compound, symmetry, system, theory, remark, result, experiment
delafossite LuAgO₂, R3̄m, -, DFT (PBEsol), -, εs 11.0, -
SnSiO₄, P2, -, PET-OMat-S (machine-learned potential), -, volume per atom 15.8 Å^3/atom, -
Fe₂CoCu, P2/m, -, DFT (PBE), -, ΔEf 0.12 eV/atom, -
rock-salt NiO, -, under 15 GPa, DFT (PBE), doubtful; without LO-TO splitting, ω_max(Γ) 401 1/cm, "NiO (Fm-3m): highest zone-centre phonon 399 cm⁻¹ (at room temperature, by infrared reflectivity, on a single crystal)"
Sn₃Si₄C₃Ge₄, R3m, under 6 GPa, r2SCAN+rVV10, -, volume per atom 16.9 Å^3/atom, -
half-Heusler TiRuSb, -, -, AM05, -, volume per atom 19.1 Å^3/atom, -
SiO₂, C2, under 2.5 GPa, HSE06@PBE, -, computed E_gap 7.62 eV, SiO2 (phase not stated) at ambient pressure: band gap 9.0 eV (300 K)
ScTlS₂, P6₃/mmc, under biaxial strain of -1.2% in the (101̄0) plane, hybrid DFT (HSE06), -, computed Eg^dir 2.549 eV, -
BiSbSeTe₂, -, freestanding sheet, hybrid DFT (HSE06), -, computed E_gap 1.13 eV, -
WVS2Se2, P-6m2, -, PBE+D3(BJ), -, volume per atom 18.1 Å^3/atom, -
Cd₃SeTe₂, C222, -, PET-OMat-S (machine-learned potential), -, volume per atom 30.3 Å^3/atom, -
CrNbO₄, Cmcm, -, DFT (PBEsol), not the ground state; doubtful, reciprocal of the direction-averaged inverse hole effective mass 2.190 m0, -
Cs2AgInCl6, Fm-3m, on the lattice of Cs2AgInBr6, DFT (r2SCAN), -, electron effective mass 0.32 m0, -
Nb₄Ta₂C₃, C2/m, -, DFT (r2SCAN), -, volume per atom 14.0 Å^3/atom, -
InAl₂P₃, P3m1, -, DFT (PBEsol), -, ΔEf -0.43 eV/atom, -
Sb₂Se₂Te, -, "freestanding sheet, biaxial in-plane strain ε = -0.8%", DFT (LDA), doubtful, EA 4.81 eV, -